1. TaW₃O₈ (P2/m, No. 10): PBE volume 11.4 Å^3/atom
2. GaMn₆DyGe₅ (P6̄m2, No. 187): PBE volume 14.6 Å^3/atom
3. ZrTe2 (P-3m1): PBE+D3(BJ) volume 28.1 Å^3/atom
4. BZrN₂Cl (I4̄m2, No. 119): vdW-DF-cx volume 13.7 Å^3/atom
5. GaFe₃Mn₃Si (R3m, No. 160): MACE-MPA-0 (machine-learned potential) volume 11.7 Å^3/atom
6. Al₄ScYN₆ (Cm, No. 8): PBE volume 10.2 Å^3/atom
7. Ti₂PbBaO₆ (Imm2, No. 44), (001) plane strained biaxially by -1%: r2SCAN volume 12.7 Å^3/atom
8. VTiNb₂O₈ (Pmmm, No. 47), (001) plane strained biaxially by +1.5%: PBEsol volume 11.2 Å^3/atom
9. α-quartz SiO2 (P3221), at 6 GPa: rigid-ion Morse (force field) volume 11.3 Å^3/atom [observed: SiO2 (P3121) at ambient pressure: volume = 12.62 Å³/atom (diffraction)]
10. PbPt₆Si₂ (P6̄2m, No. 189): PET-OMAD-S (machine-learned potential) volume 15.9 Å^3/atom
11. BaSrTi2O6 (Pm), at 4 GPa: PBEsol+U (remark: doubtful) volume 12.1 Å^3/atom
12. CaMg2 (P63/mmc): PET-OMat-S (machine-learned potential) volume 28.2 Å^3/atom [observed: volume = 28.62 Å³/atom (diffraction)]
13. NiPdSi₂ (Pmc2₁, No. 26): PBE volume 13.6 Å^3/atom
14. Zn5S2Se2Te (I-4m2): PET-OMat-S (machine-learned potential) volume 23.3 Å^3/atom
15. CoZrP (Pnma, No. 62): PBE volume 14.0 Å^3/atom
16. thortveitite (Sc2Si2O7) (C2/m), +2% biaxial strain in the (001) plane: PBE volume 12.0 Å^3/atom [observed: unstrained Sc2Si2O7 (C2/m): volume = 11.47 Å³/atom (diffraction)]
17. SnHfSr₂O₆ (P4/mmm, No. 123): PET-OMat-S (machine-learned potential) volume 14.0 Å^3/atom
18. TaV3Pd2C (Fd-3m): PBE volume 13.9 Å^3/atom
19. Zn₂CdTe₃ (P6₃mc, No. 186): PBEsol volume 29.9 Å^3/atom
20. HfZrRe2Si2 (Amm2): optB86b-vdW volume 15.9 Å^3/atom
21. LuHf (P6̄m2, No. 187): rSCAN volume 25.0 Å^3/atom
22. B₆N₅P (R32, No. 155): GFN1-xTB (tight binding) volume 10.2 Å^3/atom
23. ZnCuO₂ (R3̄m, No. 166), under an applied pressure of 12 GPa: PET-OMat-S (machine-learned potential) volume 9.3 Å^3/atom
24. AlPdCuAg (F4̄3m, No. 216): WC volume 14.1 Å^3/atom